r²SCAN+rVV10 run on Ga3Sb2P [Cc] finished: net spin moment = 0.00 Bohr magnetons per atom
r2SCAN meta-GGA run on Be5Cu12PbGe6Se24 [C2] finished: density = 5.50 g/cm3, ΔE vs. competing phases = 56 meV/atom, cohesive energy of the solid = 3.57 eV per atom
r2SCAN meta-GGA run on AlCo7 [Fm-3m] finished: maximum atomic magnetic moment μ_max = 1.94 Bohr magnetons, magnetisation μ_0M = 1.53 T, modulus of the electron spin polarization P(E_F) = 68 %, E(lowest non-FM order) − E(FM) = 135 meV per magnetic atom
r²SCAN+rVV10 run on ScBa2SbO3 [P4/nmm] finished: net spin moment = 0.00 Bohr magnetons per atom
r2SCAN meta-GGA run on Ti3N2Cl2 [R-3m] finished: density = 4.13 g/cm3, ΔE vs. competing phases = 78 meV/atom, cohesive energy of the solid = 5.57 eV per atom, DOS(E_F) = 0.36 per eV per atom
r²SCAN+rVV10 run on Ba6PtBi2 [Immm] finished: average volume per atom = 41.1 A^3/atom
r2SCAN meta-GGA run on cesium hydroselenide [Pnna], (001)-oriented surface finished: VBM depth below vacuum (semi-local functional) = 4.39 eV, CBM depth below vacuum (semi-local functional) = 0.95 eV
r2SCAN meta-GGA run on OsMoB4 [Pmm2] finished: shear modulus of elasticity = 238 GPa, E = 570 GPa
r²SCAN+rVV10 run on Bi2Se3 [P21/m] finished: K_0 = 27 GPa [measured: Bi2Se3 (rhombohedral tetradymite, R-3m): bulk modulus = 53 GPa (300 K, high-pressure powder XRD)]
r²SCAN+rVV10 run on wurtzite-derived Mg2SbN3 finished: formation energy per atom = -0.58 eV per atom
r2SCAN meta-GGA run on Ge6SiO8 [F-43m] finished: net spin moment = 0.00 Bohr magnetons per atom
r²SCAN+U run on Ca2Fe2O5 [R-3m] finished: density = 3.94 g/cm3, ΔE vs. competing phases = 78 meV/atom [measured: Ca2Fe2O5 (srebrodolskite, Pnma): density = 4.03 g/cm³ (calculated from X-ray cell)]
r2SCAN meta-GGA run on SnGe4Si5 [I-4] finished: formation energy per atom = 0.03 eV per atom
r2SCAN meta-GGA run on Ni3MgLi2O8 [P6_3mc] finished: shear modulus of elasticity = 72 GPa, E = 184 GPa
r²SCAN with independent particles and HSE06's gap, where absorption reaches 1 per μm run on AlMg2CaSrLiN4 [P2/m], gap: HSE06, wavelength: 589, thickness: 500 (remark: by direct transitions alone, 0.20 eV above the indirect gap) finished: photon energy at which the absorption coefficient reaches 1 μm⁻¹ = 3.59 eV
r2SCAN meta-GGA run on MgSc2C [P4/nmm] finished: density = 2.85 g/cm3, ΔE vs. competing phases = 101 meV/atom, cohesive energy of the solid = 4.70 eV per atom, DOS(E_F) = 0.43 per eV per atom